DFT results

1. Ru₂VGe in Fm3̄m: LAK spin moment of V 1.06 μB
2. karelianite (divanadium trioxide): RPBE spin moment of V 1.25 μB [experiment: ordered moment 1.2 μB (for V)]
3. A15 V₃Ge: PBEsol spin moment of V 0.00 μB
4. Magnéli phase tetravanadium heptoxide: PBE0 spin moment of V 1.48 μB
5. natalyite (NaVSi₂O₆): revPBE+D3 spin moment of V 1.45 μB
6. V2CAs in P63/mmc: HSE06 spin moment of V 0.00 μB
7. V5Si3 in I4/mcm: rVV10 spin moment of V 0.00 μB
8. TiAl3-type VPt₃: PBE0 spin moment of V 1.78 μB, spin moment of Pt 0.29 μB [experiment: VPt3 (phase not stated): ordered moment 1 μB (for V, 1.7 K, atomically ordered)]
9. full-Heusler Ru₂VSi: OFR2 spin moment of V 0.84 μB
10. 1T-vanadous chloride: vdW-DF2 spin moment of V 2.44 μB
11. Magnéli phase V₅O₉ in P1̄: LDA spin moment of V 0.77 μB
12. α-VIr: LAK spin moment of V 0.62 μB
13. cubic GaV₄S₈: B3LYP spin moment of V 1.70 μB [experiment: GaV4S8 (rhombohedral lacunar spinel, R3m): ordered moment 0.22 μB (for V, 1.5 K, powder neutron diffraction)]
14. hexagonal vanadium disilicide: optB88-vdW spin moment of V 0.00 μB
15. V5Ge3 in I4/mcm: PBE spin moment of V 0.00 μB
16. full-Heusler Ni₂VSn: HSEsol spin moment of V 1.95 μB